DFT results

Task: estimate the r²SCAN result for CuAgO₂ in P6₃/mmc, No. 194.
Answer: maximum local moment m_max 0.98 Bohr magnetons, magnetic polarization J 0.00 T and magnetic energy difference ΔE = E_other − EFM (lowest-energy other order) -9 meV per magnetic atom

Task: estimate the r²SCAN+U result for Fe₃Nd₄O₁₂ in R3̄, No. 148 (remark: 4f moments left out; the magnetic order is undecided).
Answer: maximum local moment m_max 3.60 Bohr magnetons, magnetic polarization J 0.64 T, magnitude of the spin polarization at the Fermi level 100 % and magnetic energy difference ΔE = E_other − EFM (lowest-energy other order) 0.0 meV per magnetic atom

Task: estimate the r²SCAN result for HfCdTlF₇ in Cmcm, No. 63.
Answer: ΔHf -3.21 eV/atom

Q: What does r²SCAN give for NaBF₄ (sodium borofluoride) in I4₁/a, No. 88?
A: The atomic volume is 10.6 Å³/atom.
In the lab, NaBF4 (Cmcm) shows a volume of 12.11 Å³/atom (diffraction).

Q: What does r²SCAN give for Zn₅PtMg₂Ba₂ in P4mm, No. 99?
A: The calculated bandgap energy is 0.00 eV.

Q: What does LAK give for Li3P in R3m?
A: The ρ_calc is 1.49 g cm⁻³.
In experiments on Li3P (Na3As type, P63/mmc), the density is 1.43 g/cm³ (298 K).

Q: What does the RPA on formation and cohesion (on PBE's orbitals) give for β-nickel monoaluminide?
A: The RPA energy of formation ΔEf is -0.60 eV/atom and the E_coh (RPA) is 4.23 eV/atom.
Experiment gives it a formation enthalpy of -120 kJ/mol (B2).

Task: estimate the r²SCAN result for TiFe₂Ba₃O₉ in P3m1, No. 156.
Answer: ΔHf -2.59 eV/atom

Q: What does HSE give for wurtzite BeO in P63mc?
A: The magnetic moment per atom is 0.00 μB/atom.

Task: estimate the r²SCAN result for CoScC₂ in Cc, No. 9.
Answer: ρ_calc 4.95 g cm⁻³, cohesive energy per atom 6.31 eV/atom and density of states at the Fermi level 0.352 per eV per atom

Task: estimate the r²SCAN result for V₂TeCl₂ in P6₃/mmc, No. 194.
Answer: magnetic moment per atom 0.00 μB/atom

Q: What does HSE give for COS in R3m?
A: The calculated min. direct gap is 6.08 eV.

Task: estimate the r²SCAN result for Fe₂RbSeS₂ in Cmcm, No. 63.
Answer: magnetic moment per atom 0.00 μB/atom

Task: estimate the GGA-PBE result for KCs₂Sb in Cmcm, No. 63.
Answer: atomic volume 56.3 Å³/atom

Q: What does GGA-PBE give for Sc2PdPt3Al2 in Pn-3m?
A: The modulus of rigidity is 23.3 GPa and the E-modulus is 66 GPa.

Q: What does HSE give for Li₂HfO₃ (lithium metahafnate) in Immm, No. 71?
A: The calculated bandgap energy is 5.68 eV.

Q: What does HSE give for OsO₂ (osmium(IV) oxide) in Fm3̄m, No. 225?
A: The calculated bandgap energy is 2.80 eV.

Task: estimate the r²SCAN+rVV10 result for Mg(OH)2 in Pmn21.
Answer: atomic volume 7.6 Å³/atom
In the lab, Mg(OH)2 (P-3m1) shows a volume of 8.15 Å³/atom (diffraction).

Task: estimate the r²SCAN result for Ac2MnTcO6 in Pmma.
Answer: ΔHf -2.81 eV/atom

Q: What does r²SCAN+rVV10 give for V₂RbCsH₆ in P6̄m2, No. 187?
A: The atomic volume is 16.5 Å³/atom.

Q: What does r²SCAN+rVV10 give for Ca₂Sb in I4/mmm, No. 139?
A: The atomic volume is 31.2 Å³/atom.
As measured, Ca2Sb (I4mm) has a volume of 30.04 Å³/atom (diffraction).

Q: What does r²SCAN give for Gd₃BO₃S₃ in P1̄, No. 2?
A: The ΔHf is -2.83 eV/atom.

Q: What does HSE give for Al3BC in P63/mmc?
A: The calculated min. direct gap is 2.34 eV.

Q: What does r²SCAN+rVV10 give for Sr₂SeBr₂ in P3̄m1, No. 164?
A: The ΔHf is -2.37 eV/atom.

Task: estimate the r²SCAN+U result for Fe₆Na₃O₁₀ in Pna2₁, No. 33.
Answer: atomic volume 13.8 Å³/atom

Q: What does r²SCAN+U give for OsFeBa₃O₇ in Cm, No. 8?
A: The calculated min. direct gap is 1.97 eV.

Task: estimate the r²SCAN+rVV10 result for VTl₃Cl₅ in P6₃/mcm, No. 193.
Answer: ΔHf -1.37 eV/atom

Q: What does HSE give for CsNbBr3 in P63/mmc?
A: The magnetic moment per atom is 0.00 μB/atom.

Task: estimate the r²SCAN result for AgNi₂Mg₂Gd₄ in Cmmm, No. 65.
Answer: maximum local moment m_max 7.20 Bohr magnetons, magnetic polarization J 1.63 T, magnitude of the spin polarization at the Fermi level 17 % and magnetic energy difference ΔE = E_other − EFM (lowest-energy other order) 0.1 meV per magnetic atom

Q: What does HSEsol give for AuAgRb₂Cl₆ in I4/mmm, No. 139?
A: The magnetic moment per atom is 0.00 μB/atom.

Task: estimate the HSE result for ZnCaSbF in P4/nmm, No. 129.
Answer: calculated min. direct gap 0.98 eV

Task: estimate the r²SCAN+rVV10 result for GaMgSe₂Br in P3̄m1, No. 164.
Answer: atomic volume 24.8 Å³/atom